Calculated properties

compound & space group & functional & remark & result & lab value \\
\hline
D024 HfPt3 & P63/mmc & r2SCAN meta-GGA & - & average volume per atom 16.1 Å³ per atom & volume 15.83 Å³/atom (diffraction) \\
Sr2CdP2 (021) & Cmc21 & r²SCAN+rVV10 & may be polar & surface energy 0.97 J/m2 & - \\